Simulation summary

At the vdW-DF-cx level, Li1 N3 (C2/m) shows a computed lowest direct band-gap energy E_dir of 4.109 eV.

According to SCAN, Bi2 S6 Sr1 (P-31m) (remark: doubtful: the gap is so narrow that the bands may be crossed or inverted) has a computed lowest direct band-gap energy E_dir of 0.281 eV.

According to DD-RSH-CAM, TlInSeCl6 (I-4) (-2.4% uniaxial strain along [001], other dimensions held) has a computed lowest direct band-gap energy E_dir of 3.665 eV.

At the MN15-L level, B1 CdSe (+2% biaxial strain in the (001) plane, other dimensions held) shows a computed lowest direct band-gap energy E_dir of 1.734 eV. In experiments on unstrained CdSe (P63mc), the band gap is 1.8 eV (0 K).

According to mTASK, Ga5P4As (I-4m2) has a computed lowest direct band-gap energy E_dir of 2.401 eV. In experiments on GaP0.8As0.2 (alloy, F-43m), the smallest direct gap is 2.44 eV (polycrystal, 1e+17 carriers per cm³, 300 K, electroreflectance).

According to GW (G0W0@HSE06), B3 MgSe (+2.25% biaxial strain in the (111) plane) has a computed lowest direct band-gap energy E_dir of 4.327 eV. When unstrained MgSe (zincblende, F-43m) is measured, the band gap is 4.0 eV.

According to revM11, PF5 (P63/mmc) has a computed lowest direct band-gap energy E_dir of 15.62 eV.

At the vdW-DF-cx level, AlSiCN (P3m1) shows a computed lowest direct band-gap energy E_dir of 4.142 eV.

According to TASK, Cl6 Na2 Pb1 Sr1 (R3) (+1.12% shear strain between [11-20] and [1-100]) has a computed lowest direct band-gap energy E_dir of 6.043 eV.

According to HSE06, SrLi2SiTe4 (I-42m) (+1.6% biaxial strain in the (001) plane) has a computed lowest direct band-gap energy E_dir of 1.327 eV, a strain energy of 2.185 meV atom⁻¹ and a half-trace of the in-plane stress tensor (compression negative) of 0.721 GPa.

According to LDA, Si2CN4 (Aea2) has a computed lowest direct band-gap energy E_dir of 4.300 eV.

According to HSE06, Al1 As1 Se1 Zn1 (R3m) has a computed lowest direct band-gap energy E_dir of 2.353 eV and a hole eff. mass (directional harmonic avg.) of 0.273 m_e.

At the DD-r²SCANH level, S1 Se1 Si1 (C2/m) (-3% biaxial strain in the (001) plane) shows a computed lowest direct band-gap energy E_dir of 4.571 eV.

At the DD-RSH-CAM level, ordered Ge0.5Si0.5C (P-6m2) (at 4.5 GPa) shows a computed lowest direct band-gap energy E_dir of 2.195 eV.

According to RS-DDH, O4 Rb2 Te1 (I4/mmm) has a computed lowest direct band-gap energy E_dir of 4.808 eV.

According to DD-PBE0, Al1 B3 N4 (Pm) (-0.5% uniaxial strain along [001]) has a computed lowest direct band-gap energy E_dir of 5.156 eV.

According to HSEsol, Ca2 O1 S1 (R-3m) has a computed lowest direct band-gap energy E_dir of 4.032 eV and a hole eff. mass (directional harmonic avg.) of 0.584 m_e.

At the r²SCAN+D3(BJ)+SOC level, Cs2ZrCl6 (P-3m1) (+0.5% uniaxial strain along [1-100]) shows a computed lowest direct band-gap energy E_dir of 4.058 eV. As measured, Cs2ZrCl6 (Fm-3m) has an optical gap of 4.77 eV (nanostructure, UV-visible absorption onset).

According to HSE06, ordered Ga0.5Al0.5N (Cm) (+2.25% uniaxial strain along [100], other dimensions held) has a computed lowest direct band-gap energy E_dir of 4.073 eV.

According to DD-r²SCANH, AlInO2 (I4mm) (-2% uniaxial strain along [110]) has a computed lowest direct band-gap energy E_dir of 4.613 eV.

According to HSE06, Ba1 O4 Y2 (Cmcm) has a computed lowest direct band-gap energy E_dir of 4.459 eV.

At the HISS level, As1 Cu3 Se4 (I-42m) (+1.6% uniaxial strain along [001]) (remark: doubtful) shows a computed lowest direct band-gap energy E_dir of 0.943 eV. Experimentally, unstrained As1 Cu3 Se4 (I-42m) has a band gap of 0.88 eV (298 K).

At the DD-RSH-CAM level, Ca2AuO2Br (R-3m) (-1.5% biaxial strain in the (0001) plane) shows a computed lowest direct band-gap energy E_dir of 4.984 eV.

At the r²SCAN+SOC level, Cu1 Ga1 I4 (I-4) (at 0.5 GPa) shows a computed lowest direct band-gap energy E_dir of 1.897 eV.